First-principles data

HSE03 run on Mg6La4CuAg (Fmm2) finished: DOS within ~0.4 eV of E_F = 0.735 states/eV per atom, energy of mixing ΔE_mix (reference states: Mg3La2Ag and Mg3La2Cu, both in space group Pmm2) = 1.501 meV atom⁻¹
r2SCAN+rVV10 run on CoRh3O8 (R-3m) finished: formation energy per atom = -0.82 eV atom⁻¹
PET-MAD-S 1.6 (machine-learned potential) run on Ti3GeO8 (C222) finished: V/N = 11.1 A^3/atom
r2SCAN+rVV10 run on GeO2 (germania) (Pna2_1) finished: V/N = 14.7 A^3/atom; vs lab value: GeO2 (P42/mnm): volume 9.22 Å³/atom (diffraction)
PBEsol+SOC run on NbRhCo2Ni2 (Imm2) finished: magnetic moment per atom = 0.56 μB per atom
DFT-LDA run on Ga2SSeTe (Cm) finished: calculated band gap = 0.43 eV
HSE06 hybrid DFT run on Pb4Cd2S3Se3 (C2/m), under uniaxial strain of +0.75% in the [010] direction finished: calculated band gap = 0.97 eV
rev-vdW-DF2 run on AlB2-type hafnium diboride, under uniaxial strain of +1.5% in the [11-20] direction finished: DOS within ~0.2 eV of E_F = 0.097 states/eV per atom, energy difference ΔE with respect to the unstrained lattice = 3.864 meV atom⁻¹, σ_uniaxial (tensile > 0) = 8.171 GPa
HISS run on Ti3W3Ge2Si (P-62m) finished: V/N = 15.1 A^3/atom
DFT (PBEsol) run on Cu2MgSiSe2Te2 (Fmm2) finished: bulk elastic modulus = 59 GPa
DSH run on Li3NbS3Te (R3m), biaxially strained by -1% in the (0001) plane finished: calculated direct band gap = 4.594 eV
PET-OMat-S (machine-learned potential) run on PdAu2AgIn (P3m1), fixed CoAu2AgIn cell (remark: without LO-TO splitting) finished: highest Γ-point phonon frequency = 180 1/cm
r2SCAN+D4 run on zinc-blende GaN (F-43m), +2.4% biaxial strain in the (110) plane finished: lowest zone-center optical phonon frequency (negative if imaginary) = 507.1 1/cm, direction-averaged optical dielectric constant = 5.658, directionally averaged long-wavelength refractive index = 2.379; vs lab value: unstrained GaN (zinc blende, F-43m): electronic permittivity 5.35 (single crystal, 300 K); unstrained GaN (zincblende, F-43m): refractive index 2.25 (at 1550 nm)
r2SCAN meta-GGA run on rhombohedral LAO (R-3c), biaxially strained by -4.5% in the (0001) plane finished: static ε_r = 23.4; vs lab value: unstrained LaAlO3 (R-3c): static permittivity 24 (single crystal, 300 K, at 10 GHz)
optB86b-vdW+SOC run on HfMnFe6Al4 (C2/m) finished: DOS within ~0.4 eV of E_F = 1.210 states/eV per atom, highest spin moment of any atom = 2.155 μ_B, magnitude of the largest atomic orbital magnetic moment = 0.030 μ_B
AM05 run on Na2HgCl4 (Cmmm) (remark: doubtful: it includes the strain energy of another functional's geometry) finished: formation energy per atom = -1.25 eV atom⁻¹